HgGe2SnTe5 [P3m1] / r²SCAN+rVV10 / calculated band-gap energy: 0.00 eV
marcasite-type RuSb2, +1.5% biaxial strain parallel to (100) / hybrid DFT (HSE06) / calculated band-gap energy: 0.58 eV; vs expt.: unstrained RuSb2 (orthorhombic marcasite-type, Pnnm): band gap 0.29 eV (single crystal, electrical resistivity)
TaLaMg2O6 [No. 12] / TPSS / calculated band-gap energy: 3.33 eV
PbO, sheet / GLLB-SC / calculated band-gap energy: 4.98 eV
Mg2Na2CS [No. 99] / GW (G0W0@LDA) / calculated band-gap energy: 1.25 eV
In2Li [No. 164] / DFT-PBEsol / calculated band-gap energy: 0.00 eV
WS2, sheet, +0.75% uniaxial strain in its plane, at right angles to a shortest lattice vector / DFT-PBE / calculated band-gap energy: 0.00 eV
SnSiO4 [No. 4], 2.5 GPa / HSE06@PBE / calculated band-gap energy: 4.02 eV
SnHfSSe3, two-dimensional crystal, isotropic in-plane strain of -1.5% / hybrid DFT (HSE06) (remark: doubtful: the run may have ended in a false, metastable or unconverged electronic or spin state) / calculated band-gap energy: 0.00 eV
Zr3HfC4 [No. 221], +2% [111] uniaxial strain, lateral dimensions fixed / LAK / calculated band-gap energy: 0.00 eV
Zn2SnMgO4 [No. 111], -0.8% strain applied along the [001] axis / DFT-PBE / calculated band-gap energy: 0.78 eV
Li2SbNbO6 [Amm2] / r²SCAN0 / calculated band-gap energy: 4.20 eV